First-principles data

1. GaAl2N3 (Imm2), at 5 GPa: HSE06 calculated band-gap energy 4.5 eV; vs experimental value: GaAl2N3 (alloy, P63mc): band gap = 4.87 eV (film, optical transmittance and reflectance)
2. SnIn4Se7 (P-3m1): rVV10 frequency of the lowest Γ-point optical mode (negative values denote imaginary frequencies) -59.36 1/cm
3. Sc2Se3 (R-3c, rhombohedral): HSE06 (remark: without LO-TO splitting) highest phonon wavenumber at q = 0 (without LO–TO splitting) 298 1/cm
4. LaCu2Sn3 (P6/mmm), on the lattice of LaCu2Ga3: LDA electronic density of states near the Fermi level (within about 0.2 eV) 0.249 states/eV per atom
5. Bi3O4I (P4/mmm, tetragonal): PBEsol compression modulus 67 GPa
6. Zn3Ca2Se5 (R3m, rhombohedral): AM05 directionally averaged hole effective mass (harmonic mean) 0.410 m_0
7. ZnCaSbH (P3m1, trigonal): MS0 volume 20 Å³ per atom
8. Ti4Mo (C2/m): r²SCAN mean Ti-site bond distance (CN = 14) 3.002 angstrom
9. CdKSbCl6 (P312, trigonal): r²SCAN unit-cell parameter a 6.884 angstrom, lattice constant c 6.790 angstrom, ρ 2.896 g cm⁻³, average nearest-neighbor distance ⟨dNN⟩ 2.703 angstrom, average distance d_avg from Cl to the 2 nearest atoms 2.658 angstrom
10. Zn4ScCa (Pmmm, orthorhombic): TM heat of formation -0.2 eV per atom
11. GaRhF6 (R-3): HSE06 compression modulus 44 GPa
12. MgIrZn (I4mm): PBEsol heat of formation -0.2 eV per atom
13. BeMgGe2P4 (I-4, tetragonal), -2.4% biaxial strain in the (001) plane: HSE06 calculated smallest direct gap 2.050 eV, strain energy per atom 9.622 meV atom⁻¹, direction-averaged in-plane stress σip (positive for tension) -3.368 GPa
14. Ga2ScLa (P4/mmm, tetragonal): PET-MAD-S 1.6 (machine-learned potential) (remark: without LO-TO splitting) highest phonon wavenumber at q = 0 (without LO–TO splitting) 188 1/cm
15. Al2GaInSbAs3 (Cm, monoclinic): r²SCAN volume 21 Å³ per atom
16. NaRb5SOTe (P4mm, tetragonal): PBEsol (remark: doubtful) static k value 9
17. CH2N4 (P1, triclinic), at 6 GPa: r2SCAN+D3(BJ) (remark: without LO-TO splitting) highest phonon wavenumber at q = 0 (without LO–TO splitting) 3364 1/cm
18. Co4AlInGaGe (Pmm2): HSE06 electronic density of states near the Fermi level (within about 0.4 eV) 0.327 states/eV per atom, degree of spin polarisation around EF -26.45 %, largest single-site spin moment (m_max) 1.338 μB
19. PtIrPr (Imma, orthorhombic), -3% uniaxial strain along [100]: PBEsol degree of spin polarisation around EF 71.35 %
20. AuYSr2O6 (Fm-3m, cubic): r²SCAN (remark: without LO-TO splitting) highest phonon wavenumber at q = 0 (without LO–TO splitting) 788 1/cm
21. Ni2Mo (P6/mmm, hexagonal): MACE-MPA-0 (machine-learned potential) compression modulus 260 GPa
22. CaSb2 (P21/m, monoclinic): vdW-DF-cx calculated band-gap energy 0.0 eV; vs experimental value: band gap = 0 eV (a metal, no gap)
23. AuBa2P (Fm-3m, cubic): PET-OMAD-S (machine-learned potential) compression modulus 42 GPa
24. Al2ZnO4 spinel (Fd-3m, cubic), -2% biaxial strain in the (110) plane: r²SCAN volume 9 Å³ per atom; vs experimental value: unstrained Al2ZnO4 (Fd-3m): volume = 9.46 Å³/atom (diffraction)
25. Rh2LaGeP (I4mm, tetragonal): PET-OMAD-S (machine-learned potential) VRH shear modulus G 67.98 GPa, Hill Young's modulus EH 173.4 GPa, elastic stiffness constant C11 218.3 GPa, elastic stiffness constant C12 102.1 GPa, elastic stiffness constant C13 90.62 GPa, elastic stiffness constant C33 168.5 GPa
26. Y2SrP (R-3m, rhombohedral): PBEsol compression modulus 32 GPa
27. ZnCdS2 (R3m, rhombohedral), -1.6% uniaxial strain along [0001]: HSE06 calculated smallest direct gap 2.506 eV
28. PdPtAgAl (I4/mmm), on the lattice of PdPtAgGa: HSE06 (remark: without LO-TO splitting) highest phonon wavenumber at q = 0 (without LO–TO splitting) 337 1/cm
29. hexagonal WSi2, +1% uniaxial strain along [1-100]: HSE06 calculated smallest direct gap 1.139 eV
30. NbYO4 (F-43m, cubic): r²SCAN electron effective mass m* 0.94 m_0
31. Ni3CoCr (Cm, monoclinic): PBEsol enthalpy of mixing ΔH_mix from the I4/m end members CrCo4 and CrNi4 16.64 meV atom⁻¹, isotropic Poisson ratio (VRH) 0.281, longitudinal acoustic velocity (polycrystalline average) 6.667 km/s, aggregate shear-wave velocity VS 3.682 km/s, Debye temperature ΘD from the average sound velocity 559.3 K
32. GaAl4PSb4 (R3m), +2% biaxial strain in the (0001) plane: r²SCAN (remark: without LO-TO splitting) highest phonon wavenumber at q = 0 (without LO–TO splitting) 417 1/cm